Relaxed structures from a DFT study of P on O's site in GeO2 (P3121)

They can include metastable forms and reference structures, such as a clean host or a free molecule. Learned potentials proposed many of the starting structures, and made any amorphous part.

A periodic cell (Ge24O47P, charge +6, net moment 1 μB), relaxed in HSE06 with forces of up to 0.13 eV/Å left:
72
Lattice="-4.9875 -8.6387 0 -9.9751 0 0 0 0 -11.3487" pbc="T T T"
Ge -3.59 -6.021 -11.326
Ge -10.874 -1.944 -11.336
Ge -6.23 -1.821 -11.338
O -9.221 -4.215 -10.974
O -4.133 -4.429 -10.913
O -1.872 -0.495 -10.87
O -6.717 -0.23 -10.9
Ge -3.426 -0.904 -10.298
O -6.216 -2.903 -9.977
O -13.657 -6.996 -9.888
Ge -12.788 -8.451 -9.596
O -9.087 -8.105 -9.452
Ge -4.67 -3.599 -9.512
Ge -9.463 -4.732 -9.338
O -3.595 -2.216 -9.209
O -8.852 -1.146 -9.238
O -10.882 -5.72 -9.102
O -8.065 -5.86 -8.971
P -8.35 -7.252 -8.416
O -11.848 -8.22 -8.114
O -9.595 -3.555 -8.114
O -7.118 -8.033 -7.952
O -4.531 -4.327 -7.934
Ge -8.88 -2.019 -7.751
Ge -11.258 -6.672 -7.716
O -9.369 -6.995 -7.165
O -7.435 -2.386 -6.906
O -4.513 -7.159 -6.75
Ge -3.917 -3.301 -6.675
O -10.072 -1.171 -6.7
O -2.228 -2.97 -6.628
Ge -6.11 -7.726 -6.495
O -11.981 -5.895 -6.358
O -4.724 -1.831 -6.313
O -6.946 -6.239 -6.026
Ge -6.362 -1.773 -5.706
Ge -13.532 -6.228 -5.624
Ge -1.251 -1.962 -5.649
Ge -8.58 -6.205 -5.518
O -4.187 -4.529 -5.277
O -9.267 -4.674 -5.191
O -1.82 -0.259 -5.208
O -6.67 -0.137 -5.221
O -6.381 -2.901 -4.352
O -8.953 -7.343 -4.284
O -13.569 -7.034 -4.111
O -10.868 -2.682 -4.127
Ge -12.564 -8.427 -3.775
Ge -10.185 -4.231 -3.761
Ge -5.287 -4.098 -3.796
Ge -7.792 -8.466 -3.643
O -6.082 -5.589 -3.476
O -8.566 -1.204 -3.503
O -11.308 -5.417 -3.27
O -3.61 -1.291 -3.251
O -11.596 -8.118 -2.374
O -6.719 -8.009 -2.398
O -9.044 -3.841 -2.35
O -4.308 -3.756 -2.406
Ge -6.008 -6.47 -1.953
Ge -8.504 -2.08 -2.028
Ge -11.153 -6.516 -1.885
Ge -3.485 -2.34 -1.861
O -9.442 -6.526 -1.489
O -6.913 -2.474 -1.431
O -4.466 -6.771 -1.28
O -1.916 -2.686 -1.275
Ge -8.605 -5.11 -0.992
O -6.949 -5.496 -0.832
O -9.439 -1.338 -0.796
O -11.926 -5.849 -0.51
O -4.422 -1.5 -0.418

A periodic cell (Ge24O47P, charge +3), relaxed in HSE06:
72
Lattice="-4.9875 -8.6387 0 -9.9751 0 0 0 0 -11.3487" pbc="T T T"
Ge -8.516 -6.313 -11.341
Ge -6.04 -1.897 -11.321
O -6.684 -0.348 -10.876
O -4.435 -5.019 -10.797
O -9.076 -4.755 -10.828
O -1.687 -0.422 -10.801
O -13.727 -7.325 -10.206
O -11.218 -3.067 -10.024
O -8.608 -7.291 -9.896
Ge -5.466 -6.145 -9.813
O -6.267 -2.792 -9.769
Ge -12.731 -8.628 -9.551
Ge -10.19 -4.369 -9.535
Ge -2.721 -0.066 -9.461
O -11.213 -5.678 -9.043
O -8.824 -1.252 -9.041
O -3.808 -1.331 -8.993
P -6.146 -3.707 -8.523
O -11.846 -8.211 -8.122
O -9.232 -3.89 -8.134
O -6.712 -8.526 -8.02
O -4.694 -3.652 -7.939
Ge -8.729 -2.306 -7.679
Ge -11.188 -6.682 -7.623
Ge -3.688 -2.245 -7.535
O -6.966 -2.54 -7.222
O -9.592 -6.942 -7.002
O -2.104 -2.683 -6.994
O -4.623 -7.161 -6.816
Ge -6.27 -7.62 -6.636
O -12.097 -5.949 -6.335
O -9.524 -1.663 -6.282
O -7.111 -6.203 -6.15
O -4.514 -1.506 -6.197
Ge -11.126 -2.009 -5.712
Ge -6.13 -1.856 -5.686
Ge -3.653 -6.284 -5.62
Ge -8.789 -6.222 -5.648
O -1.717 -0.287 -5.308
O -4.318 -4.74 -5.193
O -9.253 -4.62 -5.196
O -6.887 -0.381 -5.248
O -6.287 -2.985 -4.391
O -8.854 -7.314 -4.275
O -13.702 -7.281 -4.2
O -11.207 -2.879 -4.239
Ge -7.758 -8.535 -3.761
Ge -5.249 -4.263 -3.803
Ge -10.17 -4.213 -3.756
Ge -12.679 -8.606 -3.739
O -11.129 -5.599 -3.345
O -3.666 -1.294 -3.32
O -6.301 -5.522 -3.215
O -8.644 -1.304 -3.203
O -11.55 -8.217 -2.47
O -6.612 -8.185 -2.526
O -4.224 -3.853 -2.455
O -9.175 -3.881 -2.382
Ge -10.91 -6.676 -1.999
Ge -5.992 -6.664 -1.948
Ge -3.568 -2.343 -1.91
Ge -8.533 -2.364 -1.826
O -4.318 -6.914 -1.561
O -9.289 -6.944 -1.411
O -1.931 -2.575 -1.401
O -6.918 -2.684 -1.24
O -11.755 -5.964 -0.624
O -9.407 -1.695 -0.482
O -4.406 -1.729 -0.497
O -6.787 -6.222 -0.407
Ge -13.404 -6.195 -0.252
Ge -11.054 -1.962 -0.012

A periodic cell (Ge24O47P, charge +7), relaxed in DD-RSH-CAM with forces of up to 0.23 eV/Å left:
72
Lattice="-4.9875 -8.6387 0 -9.9751 0 0 0 0 -11.3487" pbc="T T T"
Ge -3.665 -6.07 -11.292
O -9.641 -4 -11.019
O -6.57 -0.294 -10.896
O -4.115 -4.508 -10.755
O -1.548 -1.385 -10.386
O -6.212 -2.969 -10.072
Ge -3.233 -1.19 -10.141
O -13.546 -7.11 -9.937
Ge -12.657 -8.521 -9.63
O -8.797 -8.251 -9.562
Ge -4.783 -3.707 -9.43
Ge -9.623 -4.69 -9.336
O -8.268 -5.864 -9.227
O -8.695 -1.196 -9.241
O -10.996 -5.666 -9.074
O -3.789 -2.314 -9.023
P -8.318 -7.228 -8.544
O -11.737 -8.233 -8.172
O -9.601 -3.495 -8.17
O -7.03 -7.803 -8.019
O -4.67 -4.368 -7.845
Ge -11.28 -6.681 -7.726
Ge -8.935 -1.96 -7.747
O -9.336 -6.978 -7.309
O -10.24 -1.124 -6.853
O -4.512 -7.17 -6.656
Ge -4.013 -3.288 -6.674
O -7.662 -2.324 -6.698
Ge -6.104 -7.712 -6.5
O -2.35 -2.938 -6.55
O -12.018 -5.919 -6.399
O -4.865 -1.866 -6.357
O -6.962 -6.298 -5.95
Ge -1.31 -1.913 -5.704
Ge -6.433 -1.757 -5.663
Ge -8.606 -6.287 -5.57
Ge -3.571 -6.168 -5.619
O -4.221 -4.503 -5.259
O -9.261 -4.771 -5.222
O -1.81 -0.234 -5.206
O -6.677 -0.12 -5.212
O -8.981 -7.446 -4.383
O -6.331 -2.832 -4.293
O -10.705 -2.628 -4.277
O -13.494 -6.932 -4.106
Ge -10.123 -4.172 -3.857
Ge -12.532 -8.328 -3.8
Ge -5.259 -4.048 -3.775
Ge -7.779 -8.44 -3.661
O -6.101 -5.466 -3.382
O -8.515 -1.079 -3.447
O -11.264 -5.266 -3.275
O -3.407 -1.313 -3.189
O -11.574 -7.986 -2.429
O -6.902 -7.814 -2.36
O -9.004 -3.738 -2.41
O -4.255 -3.719 -2.415
Ge -8.299 -2.046 -2.094
Ge -11.233 -6.389 -1.939
Ge -6.168 -6.321 -1.884
Ge -3.376 -2.381 -1.85
O -6.733 -2.383 -1.485
O -9.58 -6.339 -1.416
O -1.801 -2.842 -1.34
O -4.722 -6.728 -1.118
Ge -8.759 -4.931 -1.03
O -7.135 -5.311 -0.806
O -9.275 -1.542 -0.77
O -12.102 -5.787 -0.626
O -4.191 -1.634 -0.332
Ge -10.645 -2.318 -0.175
Ge -6.06 -1.843 -0.007

A periodic cell (Ge24O47P, charge +6, net moment 1 μB), relaxed in DD-RSH-CAM with forces of up to 0.22 eV/Å left:
72
Lattice="-4.9875 -8.6387 0 -9.9751 0 0 0 0 -11.3487" pbc="T T T"
Ge -3.581 -6.041 -11.334
Ge -6.216 -1.86 -11.324
O -9.183 -4.262 -10.974
O -4.082 -4.473 -10.869
O -1.923 -0.513 -10.905
O -6.687 -0.301 -10.847
Ge -3.455 -0.892 -10.309
O -6.145 -2.948 -10.004
O -13.598 -7.039 -9.94
Ge -12.755 -8.469 -9.59
Ge -4.618 -3.611 -9.515
O -9.074 -8.129 -9.416
Ge -9.443 -4.736 -9.351
O -3.595 -2.209 -9.261
O -8.808 -1.128 -9.194
O -10.848 -5.698 -9.078
O -8.106 -5.892 -8.956
P -8.378 -7.259 -8.391
O -9.528 -3.552 -8.16
O -11.829 -8.179 -8.139
O -7.166 -8.014 -7.9
O -4.46 -4.306 -7.947
Ge -11.265 -6.648 -7.735
Ge -8.904 -2.012 -7.745
O -9.398 -6.98 -7.166
O -7.519 -2.333 -6.831
O -4.575 -7.17 -6.672
Ge -3.921 -3.327 -6.653
O -10.125 -1.199 -6.744
Ge -6.162 -7.71 -6.464
O -2.269 -2.952 -6.535
O -12.04 -5.916 -6.408
O -4.787 -1.908 -6.339
O -7.015 -6.274 -5.991
Ge -6.379 -1.806 -5.688
Ge -13.546 -6.239 -5.624
Ge -1.245 -1.949 -5.646
Ge -8.639 -6.244 -5.523
O -4.188 -4.552 -5.285
O -9.296 -4.737 -5.152
O -1.804 -0.265 -5.199
O -6.64 -0.194 -5.175
O -6.353 -2.938 -4.369
O -8.946 -7.399 -4.319
O -10.778 -2.66 -4.167
O -13.485 -7.041 -4.136
Ge -12.522 -8.426 -3.766
Ge -10.162 -4.2 -3.752
Ge -5.258 -4.104 -3.811
Ge -7.777 -8.463 -3.661
O -5.982 -5.601 -3.492
O -8.512 -1.171 -3.439
O -11.294 -5.341 -3.244
O -3.559 -1.268 -3.225
O -11.568 -8.051 -2.4
O -6.727 -7.95 -2.446
O -4.331 -3.69 -2.431
O -9.046 -3.805 -2.348
Ge -6.002 -6.451 -1.981
Ge -8.514 -2.069 -2.004
Ge -11.152 -6.466 -1.913
Ge -3.511 -2.31 -1.856
O -9.462 -6.45 -1.532
O -6.958 -2.462 -1.381
O -4.503 -6.736 -1.256
O -1.963 -2.655 -1.269
Ge -8.605 -5.08 -1.022
O -6.968 -5.464 -0.936
O -9.492 -1.378 -0.807
O -11.95 -5.872 -0.547
O -4.437 -1.519 -0.418
Ge -10.927 -1.928 -0.016

A periodic cell (Ge24O47P, charge +3), relaxed in DD-RSH-CAM with forces of up to 0.14 eV/Å left:
72
Lattice="-4.9875 -8.6387 0 -9.9751 0 0 0 0 -11.3487" pbc="T T T"
Ge -8.5 -6.343 -11.335
Ge -6.051 -1.872 -11.315
O -6.685 -0.348 -10.863
O -4.45 -5.078 -10.817
O -9.063 -4.817 -10.802
O -1.675 -0.476 -10.743
O -13.719 -7.339 -10.243
O -11.165 -3.102 -10.064
O -8.571 -7.334 -9.928
Ge -5.426 -6.182 -9.82
O -6.202 -2.723 -9.751
Ge -12.719 -8.601 -9.564
Ge -10.148 -4.369 -9.539
Ge -2.701 -0.074 -9.437
O -11.161 -5.635 -9.001
O -3.776 -1.321 -8.967
O -8.774 -1.216 -9.029
P -6.138 -3.656 -8.539
O -11.863 -8.136 -8.163
O -9.206 -3.832 -8.182
O -6.742 -8.5 -7.999
O -4.717 -3.598 -7.935
Ge -8.712 -2.28 -7.7
Ge -11.206 -6.649 -7.618
Ge -3.708 -2.225 -7.527
O -6.972 -2.518 -7.238
O -9.651 -6.91 -6.954
O -2.153 -2.646 -6.955
O -4.661 -7.202 -6.732
Ge -6.291 -7.656 -6.609
O -12.168 -5.965 -6.374
O -9.56 -1.692 -6.335
O -4.559 -1.508 -6.221
O -7.147 -6.274 -6.132
Ge -11.127 -2.016 -5.72
Ge -6.147 -1.874 -5.707
Ge -8.8 -6.252 -5.63
Ge -3.67 -6.314 -5.604
O -1.714 -0.311 -5.311
O -4.348 -4.805 -5.163
O -9.238 -4.673 -5.158
O -6.913 -0.441 -5.232
O -6.26 -3.019 -4.452
O -8.843 -7.362 -4.3
O -11.138 -2.892 -4.273
O -13.62 -7.278 -4.19
Ge -7.746 -8.549 -3.778
Ge -5.254 -4.266 -3.81
Ge -10.135 -4.209 -3.754
Ge -12.642 -8.606 -3.735
O -11.072 -5.568 -3.3
O -3.609 -1.297 -3.306
O -6.285 -5.487 -3.173
O -8.588 -1.268 -3.152
O -6.62 -8.137 -2.579
O -11.507 -8.183 -2.514
O -4.249 -3.802 -2.493
O -9.162 -3.825 -2.407
Ge -10.9 -6.667 -1.996
Ge -6.015 -6.654 -1.954
Ge -3.587 -2.333 -1.913
Ge -8.541 -2.339 -1.813
O -4.36 -6.899 -1.567
O -9.31 -6.916 -1.384
O -1.987 -2.558 -1.361
O -6.968 -2.649 -1.178
O -11.797 -6.01 -0.655
O -9.461 -1.707 -0.513
O -4.454 -1.734 -0.539
O -6.802 -6.272 -0.426
Ge -13.424 -6.226 -0.283
Ge -11.071 -1.977 -0.008

A periodic cell (Ge24O47P, charge -1), relaxed in DD-RSH-CAM with forces of up to 0.18 eV/Å left:
72
Lattice="-4.9875 -8.6387 0 -9.9751 0 0 0 0 -11.3487" pbc="T T T"
Ge -8.595 -6.338 -11.258
O -4.206 -4.676 -10.852
O -6.729 -0.32 -10.881
O -9.317 -4.831 -10.816
O -1.687 -0.459 -10.783
O -8.813 -7.576 -10.069
O -11.244 -3.063 -10.059
O -13.681 -7.283 -10.014
O -5.979 -2.763 -9.981
Ge -12.668 -8.567 -9.503
Ge -10.233 -4.31 -9.462
Ge -5.236 -4.264 -9.488
Ge -2.68 -0.057 -9.424
P -6.978 -5.458 -8.997
O -8.654 -1.241 -8.975
O -11.194 -5.604 -8.888
O -3.659 -1.381 -8.946
O -4.163 -3.934 -8.151
O -11.706 -8.164 -8.133
O -9.389 -3.729 -8.089
O -6.744 -8.398 -8.003
Ge -3.607 -2.425 -7.59
Ge -8.641 -2.274 -7.601
Ge -6.193 -6.804 -7.493
Ge -11.105 -6.668 -7.549
O -4.536 -6.989 -6.995
O -9.503 -6.893 -6.981
O -2.028 -2.662 -6.964
O -7.062 -2.545 -7.003
O -4.527 -1.773 -6.281
O -9.521 -1.631 -6.27
O -12.017 -6.076 -6.222
O -6.95 -6.431 -5.952
Ge -3.658 -6.314 -5.695
Ge -11.1 -1.96 -5.691
Ge -6.12 -1.966 -5.695
Ge -8.613 -6.372 -5.602
O -9.147 -4.821 -5.097
O -4.249 -4.799 -5.144
O -6.691 -0.455 -5.116
O -1.768 -0.482 -5.132
O -6.199 -3.043 -4.354
O -8.834 -7.443 -4.266
O -13.659 -7.343 -4.314
O -11.09 -3.022 -4.336
Ge -12.646 -8.612 -3.778
Ge -10.113 -4.306 -3.771
Ge -5.207 -4.328 -3.799
Ge -2.735 -0.023 -3.797
O -3.675 -1.366 -3.316
O -11.134 -5.554 -3.197
O -6.21 -5.595 -3.243
O -8.656 -1.244 -3.207
O -6.724 -8.193 -2.478
O -11.669 -8.142 -2.453
O -4.235 -3.872 -2.453
O -9.116 -3.833 -2.457
Ge -6.14 -6.681 -1.913
Ge -11.074 -6.643 -1.863
Ge -3.601 -2.368 -1.93
Ge -8.555 -2.326 -1.874
O -1.991 -2.571 -1.379
O -9.499 -6.906 -1.279
O -4.541 -6.884 -1.331
O -6.952 -2.515 -1.308
O -4.457 -1.598 -0.665
O -12.023 -6.017 -0.579
O -7.066 -6.048 -0.631
O -9.485 -1.759 -0.547
Ge -3.655 -6.209 -0.013
Ge -11.103 -1.966 -0.019
Ge -6.032 -1.81 -0.029

A periodic cell (Ge24O47P, charge +5), relaxed in r2SCAN with forces of up to 0.57 eV/Å left:
72
Lattice="-4.9875 -8.6387 0 -9.9751 0 0 0 0 -11.3487" pbc="T T T"
Ge -6.061 -1.916 -11.319
Ge -3.846 -6.384 -11.181
O -9.409 -4.791 -10.905
O -6.756 -0.363 -10.839
O -1.742 -0.276 -10.813
O -4.498 -4.878 -10.612
Ge -11.096 -4.831 -10.389
O -11.587 -3.16 -10.197
O -13.998 -7.581 -9.931
O -6.29 -2.909 -9.864
Ge -7.875 -0.221 -9.488
Ge -7.396 -8.563 -9.243
O -7.69 -6.704 -9.218
Ge -5.381 -4.264 -9.215
O -8.758 -1.705 -9.059
O -11.582 -5.766 -9.02
O -3.729 -0.993 -8.831
P -7.32 -5.529 -8.309
O -8.409 -4.463 -8.083
O -12.037 -8.394 -7.987
O -4.203 -3.833 -8.004
O -1.164 -0.031 -7.998
Ge -11.352 -6.824 -7.637
Ge -8.292 -2.619 -7.649
Ge -3.617 -2.243 -7.547
O -9.636 -7.03 -7.221
O -1.946 -2.659 -7.124
O -6.653 -2.617 -7.058
O -4.518 -6.783 -6.771
O -7.196 -6.213 -6.753
Ge -5.968 -7.682 -6.586
O -9.258 -2.068 -6.277
O -11.869 -6.009 -6.16
O -4.323 -1.496 -6.112
Ge -8.923 -6.328 -5.802
Ge -10.938 -2.116 -5.816
Ge -5.988 -1.797 -5.617
Ge -13.474 -6.094 -5.463
O -1.438 -0.304 -5.305
O -9.31 -4.754 -5.151
O -3.994 -4.468 -5.073
O -6.72 -0.266 -5.14
O -8.57 -7.333 -4.441
O -13.785 -7.27 -4.177
O -11.145 -2.85 -4.232
O -6.244 -2.867 -4.242
Ge -10.311 -4.314 -3.753
Ge -5.171 -4.175 -3.786
Ge -7.778 -0.005 -3.759
Ge -2.643 -0.028 -3.814
O -6.119 -5.665 -3.592
O -3.7 -1.344 -3.416
O -8.79 -1.388 -3.32
O -11.507 -5.479 -3.198
O -6.616 -8.221 -2.474
O -9.174 -4.003 -2.294
O -4.323 -3.89 -2.27
O -11.905 -8.242 -2.249
Ge -6.012 -6.603 -2.099
Ge -11.311 -6.658 -1.881
Ge -3.622 -2.321 -1.914
Ge -8.588 -2.252 -1.814
O -9.576 -6.78 -1.61
O -1.909 -2.474 -1.532
O -4.417 -6.868 -1.409
O -6.975 -2.675 -1.301
Ge -8.686 -5.375 -1.048
O -7.004 -5.745 -0.879
O -4.419 -1.609 -0.513
O -9.478 -1.679 -0.425
O -12.049 -5.895 -0.329
Ge -1.213 -1.875 -0.029

A periodic cell (Ge24O47P, charge +5), relaxed in r2SCAN with forces of up to 0.78 eV/Å left:
72
Lattice="-4.9875 -8.6387 0 -9.9751 0 0 0 0 -11.3487" pbc="T T T"
Ge -6.065 -1.923 -11.324
Ge -3.835 -6.389 -11.186
O -9.406 -4.788 -10.9
O -6.752 -0.369 -10.838
O -1.741 -0.282 -10.809
O -4.449 -4.873 -10.596
Ge -11.093 -4.834 -10.388
O -11.591 -3.163 -10.202
O -13.994 -7.591 -9.939
O -6.289 -2.932 -9.879
Ge -7.867 -0.226 -9.485
Ge -7.402 -8.577 -9.241
O -7.687 -6.711 -9.217
Ge -5.379 -4.28 -9.222
O -8.755 -1.705 -9.052
O -11.574 -5.779 -9.03
O -3.739 -1.008 -8.833
P -7.316 -5.529 -8.333
O -8.413 -4.465 -8.098
O -12.027 -8.395 -7.985
O -4.224 -3.841 -7.99
O -1.173 -0.035 -7.985
Ge -11.345 -6.822 -7.636
Ge -8.294 -2.627 -7.646
Ge -3.634 -2.248 -7.537
O -9.628 -7.025 -7.213
O -1.956 -2.651 -7.123
O -6.655 -2.603 -7.056
O -4.513 -6.797 -6.775
O -7.203 -6.204 -6.75
Ge -5.975 -7.673 -6.585
O -9.262 -2.086 -6.274
O -11.873 -5.995 -6.166
O -4.33 -1.483 -6.109
Ge -8.916 -6.327 -5.795
Ge -10.943 -2.108 -5.816
Ge -5.997 -1.783 -5.615
Ge -13.475 -6.081 -5.47
O -1.429 -0.305 -5.301
O -9.301 -4.756 -5.143
O -4.019 -4.46 -5.091
O -6.73 -0.251 -5.14
O -8.563 -7.342 -4.444
O -13.783 -7.243 -4.172
O -11.148 -2.861 -4.239
O -6.248 -2.856 -4.24
Ge -12.774 -8.627 -3.759
Ge -5.183 -4.172 -3.79
Ge -2.635 -0.038 -3.815
Ge -10.302 -4.315 -3.746
O -6.134 -5.661 -3.59
O -3.699 -1.348 -3.413
O -8.802 -1.367 -3.314
O -11.511 -5.463 -3.188
O -6.621 -8.22 -2.469
O -11.905 -8.231 -2.251
O -9.168 -3.999 -2.291
O -4.324 -3.896 -2.277
Ge -6.015 -6.603 -2.101
Ge -11.304 -6.646 -1.879
Ge -3.616 -2.33 -1.916
Ge -8.589 -2.25 -1.82
O -9.564 -6.77 -1.617
O -1.902 -2.475 -1.538
O -4.422 -6.865 -1.41
O -6.978 -2.679 -1.306
Ge -8.683 -5.368 -1.043
O -7.002 -5.748 -0.871
O -4.418 -1.628 -0.511
O -9.474 -1.685 -0.423
O -12.041 -5.905 -0.326
Ge -1.211 -1.874 -0.034
